DFT results

Calculations on Pt2In3 (space group P-3m1) with r²SCAN+SOC yield a formation enthalpy of -0.6 eV per atom.
With B1WC, we obtain for Hg3BeS4 (space group Amm2) a theoretical energy band gap of 1.2 eV.
Calculations on AgCu₄NiSn₂ (space group Pm, monoclinic) with SevenNet-0 (machine-learned potential) yield a VRH shear modulus G of 22.95 GPa, an E_Hill of 64.65 GPa, a ν (Hill average) of 0.408, a longitudinal acoustic velocity (polycrystalline average) of 4.026 km/s, a polycrystalline shear wave velocity of 1.584 km/s and a Debye temperature (elastic) of 217.0 K.
Calculations on Ti₂Ru₂Co₂ZnAl (space group P4̄m2, tetragonal) with GGA-PBEsol yield an elastic constant C33 of 321.6 GPa, an elastic constant C44 of 101.8 GPa, a ν (Hill average) of 0.308, a longitudinal acoustic velocity (polycrystalline average) of 6.389 km/s, a polycrystalline shear wave velocity of 3.365 km/s and a Debye temperature (elastic) of 479.1 K.
With MACE-MPA-0 (machine-learned potential), we obtain for Ni₃AuCu₂Sb₂ (space group Amm2, orthorhombic) an average volume per atom of 15 Å3/atom.
Calculations on Ga₄BNAs₄ (space group Imm2, orthorhombic) with PET-OMAD-S (machine-learned potential) yield an average volume per atom of 18 Å3/atom.
With PET-OMat-S (machine-learned potential), we obtain for MnCoPt₂Ni₂ (space group P2, monoclinic) a Debye temperature (elastic) of 354.3 K.
With GGA-PBEsol, we obtain for Ti₂Cu₃ (space group P4/nmm, tetragonal) an average volume per atom of 13 Å3/atom. In experiments on Ti2Cu3 (P4/nmm), the volume is 13.67 Å³/atom (diffraction).
With rev-vdW-DF2, we obtain for VZrS₂Se₂ (space group P3̄m1, trigonal) (at a pressure of 1 GPa) a largest atomic spin magnetic moment of 1.057 Bohr magnetons.
With GGA-PBEsol, we obtain for Ga2Al3NP4 (space group R3m) an average volume per atom of 18 Å3/atom.
Calculations on MoAl (space group Pmma) with OFR2 yield a theoretical energy band gap of 0.0 eV.
Calculations on BaNiSn₃ (space group I4mm, tetragonal) with TM yield a near-Fermi-level density of states (DOS, window half-width ≈ 0.2 eV) of 0.381 states/eV per atom.